Computed values

TiSi₂O₆ [C2] / DFT (PBEsol) / V/N: 14.8 Å³ per atom
NaTl-type LiGa / DFT-LDA / V/N: 14.0 Å³ per atom; vs lab value: volume 14.67 Å³/atom (diffraction)
cubic Cs2NaFeF6 [Fm-3m] / DFT (PBEsol) / V/N: 16.3 Å³ per atom; vs lab value: volume 16.68 Å³/atom (diffraction)
Se [P3₂21] / rev-vdW-DF2 / V/N: 27.5 Å³ per atom; vs lab value: Se (P21/c): volume 29.25 Å³/atom (150 K, diffraction)
LaAlO₃ [Imma] / SevenNet-0 (machine-learned potential) / V/N: 11.1 Å³ per atom; vs lab value: LaAlO3 (Pm-3m): volume 11.08 Å³/atom (diffraction)
HgZnSeTe [R3m], -2% isotropic strain within the (101̄0) plane / SevenNet-l3i5 (machine-learned potential) / V/N: 29.7 Å³ per atom
Cd₆SSe₃Te₂ [C2/m] / r2SCAN meta-GGA / V/N: 24.5 Å³ per atom
Au₂CuInSn [P3m1] / DFT (PBE) / V/N: 20.7 Å³ per atom
In3AlSb3As [Pmmm], +1.6% uniaxial strain along [100] / DFT (PBE) / V/N: 26.5 Å³ per atom
Cs₂MoNaF₆ [Fm3̄m], -2.4% isotropic strain within the (111) plane / PET-OMat-S (machine-learned potential) / V/N: 17.9 Å³ per atom
HfSiC₂ [P3m1] / DFT (PBE) / V/N: 13.2 Å³ per atom
CoCl₂ [P3̄m1] / r2SCAN+rVV10 / V/N: 20.5 Å³ per atom; vs lab value: CoCl2 (R-3m): volume 21.09 Å³/atom (diffraction)
TaW₅ [Cmmm] / SevenNet-l3i5 (machine-learned potential) / V/N: 16.4 Å³ per atom
Ag₂GeS₃ [Cmc2₁] / DFT (PBEsol) / V/N: 21.6 Å³ per atom; vs lab value: volume 22.06 Å³/atom (diffraction)
Co₄B₃ [C2/c] / DFT (PBEsol) / V/N: 8.0 Å³ per atom
rock-salt SrO [Fm-3m] / rigid-ion Morse (force field) / V/N: 17.0 Å³ per atom; vs lab value: volume 17.18 Å³/atom (diffraction)